Calculated properties

At the OFR2 level, Ag$_{3}$Ga (Pm-3m, #221) shows a cell volume per atom of 16 Å3/atom.
According to PBEsol, TiTaMg2 (P4/mmm) (remark: without LO-TO splitting) has a highest-frequency Γ mode without LO–TO splitting of 270 cm-1.
According to DD-RSH-CAM, CuAlSnSe$_{4}$ (I-4, #82) (+2% biaxial strain in the (001) plane) has a calculated E$_{g}$ (direct) of 2.240 eV.
Experiment gives MgV2O6 (C2/m) a volume of 11.28 Å³/atom (diffraction). According to PBEsol, MgV2O6 (C2/m) has a cell volume per atom of 13 Å3/atom.
According to PBEsol, HfNb$_{5}$Au$_{2}$ (P-4m2, #115) has a formation energy from the elements of -0.2 eV atom⁻¹.
According to PBEsol, Co$_{2}$NiAl (P4/mmm, #123) has a density of electronic states g(E) within roughly 0.2 eV on either side of the Fermi level of 1.227 states/eV per atom, a Fermi velocity averaged over the Fermi surface of 1.833 10⁵ m/s, a spin polarisation in the vicinity of the Fermi level of -72.71 % and a largest single-site spin moment (m$_{max}$) of 1.328 μB.
According to r2SCAN, MgPtSi (P4/nmm) has a density of electronic states g(E) within roughly 0.2 eV on either side of the Fermi level of 0.509 states/eV per atom.
At the PET-OMAD-S (machine-learned potential) level, TaNb$_{3}$CN (Imm2, #44) shows a bulk modulus B$_{0}$ of 211 GPa.